DFT results

crystal & space group & case & theory & remark & result & experimental value \\
\hline
BZO (BaZrO$_{3}$) & I4/mcm, no. 140 & carbon dopant on an oxygen site (6-fold site), 16.7% C doping & DFT-HSE06 & - & calculated widest gap near the Fermi level 0.512 eV; calculated gap between filled and empty levels 0.512 eV; net spin moment of the cell 2 μB; largest spin moment on one atom 0.731 μB & undoped BaZrO3 (Pm-3m): band gap 4.93 eV (powder, diffuse reflectance) \\
PtS$_{2}$SnTe$_{2}$ & Pm, no. 6 & - & r2SCAN+D3(BJ) & - & lattice constant a 5.801 Å; lattice constant b 3.848 Å; lattice constant c 6.585 Å & - \\
Mg$_{3}$Pt$_{4}$Zn & Fmmm, no. 69 & - & DFT-r2SCAN & - & density of states within about 0.4 eV of the Fermi level 0.208 states/eV per atom & - \\
AlRh$_{5}$ & P4/mmm, no. 123 & (101) face, slab thickness = 10.6 Å & MS-PBEl & - & work function 4.42 eV & - \\
Ti2Se3 & R-3 & Sn substituting for Ti (site 3 of 3), 25% Sn & mBEEF & doubtful: the average over energy may be far from the value at the Fermi level itself, and can even change the other way & density of states within about 0.4 eV of the Fermi level 0.597 states/eV per atom & - \\
Ag$_{2}$Ta$_{3}$ & I4/mmm, no. 139 & (110) face, slab thickness = 4.7 Å & DFT-PBEsol & - & work function 4.50 eV & - \\
I$_{4}$SeTl$_{2}$ & I4/mmm, no. 139 & - & r2SCAN+rVV10 & - & calculated widest gap near the Fermi level 1.301 eV; calculated gap between filled and empty levels 1.301 eV & - \\
AgAlZr$_{2}$ & P4/mmm, no. 123 & neutral vacancy on the aluminum sublattice, supercell size: 32 atoms & DFT-PBEsol & - & density of states within about 0.4 eV of the Fermi level 0.800 states/eV per atom & - \\
hexagonal Gd2O3 & P-3m1 & (0001) surface, 11.7 Å film & DFT-r2SCAN & - & net moment 2.80 μB/atom & - \\
osbornite (titanium mononitride) & - & rhodium dopant on a titanium site, 1 of 16 replaced & DFT-PBEsol & - & substitution energy 6.00 eV & - \\
Ca$_{2}$Pt$_{3}$RuSi$_{4}$ & P-4m2, no. 115 & neutral vacancy on the platinum sublattice (4-fold site), 40-atom host supercell, chemical potentials taken from the elemental phases & r2SCAN+SOC & - & defect formation energy 3.53 eV & - \\
HgPb$_{3}$Sn$_{2}$Te$_{6}$ & P-1, no. 2 & bismuth dopant on a tellurium site (next to 3 Pb and 3 Sn), 1 of 18 replaced & DFT-PBEsol & - & density of states within about 0.4 eV of the Fermi level 0.333 states/eV per atom & - \\
Li$_{2}$O$_{6}$TeTi & R3, no. 146 & cadmium dopant on a lithium site (3-fold site), 1 of 8 replaced & DFT-r2SCAN & doubtful & substitution energy 3.16 eV & - \\
Fe2Co2Ge & - & (0001) film, about 12 Å thick (on the ordered crystal's own axes) & DFT-PBEsol & - & work function 4.22 eV & - \\
C$_{2}$Ge$_{3}$ & Imm2, no. 44 & - & DFT-HSE06 & - & density of states within about 0.4 eV of the Fermi level 0.031 states/eV per atom & - \\
MgZn2S3 & Imm2 & (010) surface, 17.4 Å film & WC & doubtful: it includes the strain energy of another functional's geometry & surface energy 0.51 J/m2 & - \\
BaO$_{8}$TiV$_{2}$ & C2/m, no. 12 & (110) face, slab thickness = 14.1 Å & SCAN+rVV10 & - & calculated smallest direct gap 1.283 eV & - \\
NbCrSi & P-62m & (10-10) surface, 11.4 Å film & PBEsol+DMFT & - & largest lasting moment of a d shell in the paramagnet 1.970 μB; largest instantaneous moment of a d shell 2.748 μB & - \\
Nb$_{5}$Se$_{4}$ & I4/m, no. 87 & (101) face, slab thickness = 6.4 Å & SG4 & doubtful: it includes the strain energy of another functional's geometry & surface energy 1.49 J/m2 & - \\
Au$_{5}$In & P4/mmm, no. 123 & silver dopant on a gold site (next to 9 Au and 1 In), 1 of 20 replaced & DFT-HSE06 & - & substitution energy -0.09 eV & - \\
BCuSc & Cmcm, no. 63 & (100) face, slab thickness = 6.8 Å & DFT-r2SCAN & - & surface energy 2.34 J/m2 & - \\
Ge$_{5}$La & Immm, no. 71 & - & DFT-r2SCAN & - & density of states within about 0.4 eV of the Fermi level 0.394 states/eV per atom & - \\
Bi$_{2}$CoLa$_{4}$ & I4/mmm, no. 139 & (100) face, slab thickness = 12.4 Å & HISS & - & calculated band gap 0.00 eV & - \\
FeAl6Si2 & P-62m & (10-10) surface, 11.5 Å film & DFT-HSE06 & - & density of states within about 0.2 eV of the Fermi level 0.180 states/eV per atom & - \\
alpha-nickel molybdate & - & zirconium dopant on a molybdenum site (site 2 of 2), 1 of 4 replaced & DFT-HSE06 & - & substitution energy 0.17 eV & - \\
CIn$_{2}$OY$_{6}$ & Fm-3m, no. 225 & sulfur dopant on an oxygen site, 1 of 4 replaced & DFT-r2SCAN & - & lattice constant a 9.785 Å; mean distance from the doped site to its 6 nearest neighbours 2.571 Å; change in volume per atom 3.231 % & - \\
Pd$_{3}$Rh & I4/mmm, no. 139 & (100) face, slab thickness = 3.9 Å & DFT-r2SCAN & doubtful: it includes the strain energy of another functional's geometry & surface energy 1.88 J/m2 & - \\
CaBe2Ge2-type Ir$_{2}$Si$_{2}$Y & - & zinc dopant on a silicon site (5-fold site), 12.5% Zn doping & DFT-r2SCAN & - & lattice constant a 4.147 Å; lattice constant c 9.766 Å; mean distance from the doped site to its 5 nearest neighbours 2.526 Å; change in volume per atom 1.072 % & - \\
gallium antimonide (GaSb) & I-4m2, no. 119 & (100) face, slab thickness = 8.2 Å & DFT-PBEsol & - & calculated band gap 0.00 eV & bulk GaSb (zincblende, F-43m): band gap 0.7 eV (300 K) \\
CaMn2NAs & Cmcm & neutral As vacancy, 30-atom cell, from the pure elements & BEEF-vdW & doubtful: it includes the strain energy of another functional's geometry & defect formation energy 3.13 eV & - \\
cobalt phosphoselenide (CoPSe) & P2$_{1}$3, no. 198 & (001) face, slab thickness = 13.8 Å & EV93 & - & electron affinity 4.36 eV & - \\
SrAg2Te2 & C2/c & (001) surface, 10.1 Å film & DFT-PBEsol & - & ionization energy 4.80 eV & - \\